r2SCAN+D4 gives 1T-hafnium disulfide a volume per atom of 22.8 A^3/atom.
In experiments on Hf3N4 (I-43d), the band gap is 2.05 eV (soft X-ray absorption and emission spectroscopy). HSE06 predicts that c-hafnium(IV) nitride has a calculated Eg^dir of 1.95 eV.
r²SCAN gives Fe₉Al₂B₉ (iron aluminum boride) (No. 63) a ρ of 6.34 g/cc, a decomposition energy (negative if stable) of 7 meV per atom and a cohesive energy of 5.53 eV atom⁻¹.
r²SCAN predicts that YMoN₂ (yttrium molybdenum nitride) (No. 62) has a magnetization M of 0.00 μB per atom.
HSE06 without dispersion (on r2SCAN+rVV10's structures) gives α-sodium hydroxide (No. 63) (scheme: MBD-FI, parts: layers) a HSE06 interlayer binding energy without van der Waals correction of 1.8 meV/Å^2.
r2SCAN+rVV10 predicts that KBe₆I₁₃ (potassium beryllium iodide) (No. 148) has a bulk modulus B0 of 12 GPa.
HSE06 gives Rb3Zr2I7 (C2/c) a calculated band gap of 1.02 eV.
r²SCAN predicts that La3Se4 (I-43d) has a shear modulus μ of 23 GPa and a tensile modulus of 62 GPa.
Measurements on BaO (phase not stated) find an electron mass of 0.86 m_e (500 to 700 K, polaron, Hall mobility). r2SCAN, without spin-orbit coupling, over all directions gives NiAs-type BaO (P63/mmc) a conduction-band effective mass of 0.54 m0.
GGA-PBEsol predicts that Ca3ZnO (Pm-3m) has a ρ of 3.09 g/cc, a decomposition energy (negative if stable) of 56 meV per atom and a D(EF) of 0.63 per eV per atom.
r2SCAN+rVV10 gives Hg₂Cd₅Zn₂Te₃Se₆ (No. 1) a volume per atom of 29.0 A^3/atom.
HSE06 gives Mg₃Cd₂Be₅Te₁₀ (magnesium cadmium beryllium telluride) (No. 1) a calculated Eg^dir of 3.10 eV and a calculated band gap in the presence of spin-orbit coupling of 2.69 eV.
HSE06 predicts that Hg₂BeF₄ (mercury beryllium fluoride) (No. 13) has a calculated band gap of 2.94 eV.
HSE06 predicts that Y₂Si₂O₇ (yttrium disilicate) (No. 62) has a magnetization M of 0.00 μB per atom.
r2SCAN+rVV10 gives KCuTeO₅ (No. 11) a volume per atom of 15.0 A^3/atom.
HSE06 gives Re₃MnGa₂Al₂Si₄ (No. 99) a calculated band gap of 0.99 eV.
r²SCAN gives intermetallic Nb₅ZnGa₃ (No. 193) an enthalpy of formation of -0.36 eV atom⁻¹.
Experimentally, Be2SiO4 (R-3) has a density of 3 g/cm³ (phenacite). r²SCAN predicts that phenacite (beryllium silicate) has a ρ of 2.96 g/cc, a decomposition energy (negative if stable) of -17 meV per atom and a cohesive energy of 6.36 eV atom⁻¹.
HSE06 gives Gd3ZrO5N (Cmc21) a maximum magnetic moment on an individual atom of 6.87 μ_B, a magnetization of 0.00 T and a FM stabilisation energy against the most favourable competing order of -3 meV per magnetic atom.
r2SCAN+D4 gives V2O5 (C2/m) a shear modulus μ of 19 GPa and a tensile modulus of 48 GPa.
r2SCAN+rVV10 gives a (0001) slab of CaAlC (calcium aluminum carbide) (No. 166) a WF of 4.01 eV.
r²SCAN predicts that Sr2RuO5 (Pnma) has an enthalpy of formation of -2.16 eV atom⁻¹.
r²SCAN gives Fe13Al4Si9 (P4/m) an enthalpy of formation of -0.27 eV atom⁻¹.
r²SCAN predicts that AuTaN₂ (gold tantalum nitride) (No. 2) has an enthalpy of formation of -0.61 eV atom⁻¹.
r2SCAN+rVV10 gives OsTeSe (No. 198) a shear modulus μ of 106 GPa and a tensile modulus of 260 GPa.
r²SCAN gives Sr₂Ca₂NiFeMo₂O₁₂ (No. 14) a bulk modulus B0 of 158 GPa.
r²SCAN predicts that KNbO2 (P-6m2) has a bulk modulus B0 of 153 GPa.
r²SCAN predicts that a (332) slab of Th₄Ge₃ (thorium germanide) (No. 220) has a specific surface energy of 1.38 J m⁻².
r²SCAN gives LuPt2Cu (P4/mmm) a shear modulus μ of 71 GPa and a tensile modulus of 187 GPa.
r²SCAN gives YScCu₂Zn₂P₄ (No. 156) a magnetization M of 0.00 μB per atom.
r²SCAN predicts that K₂CdOsO₆ (potassium cadmium osmium oxide) (No. 225) has a ρ of 5.70 g/cc, a decomposition energy (negative if stable) of 28 meV per atom and a cohesive energy of 4.19 eV atom⁻¹.
r²SCAN predicts that a (102) slab of Ti₃VC₃N (No. 47) has a specific surface energy of 1.55 J m⁻².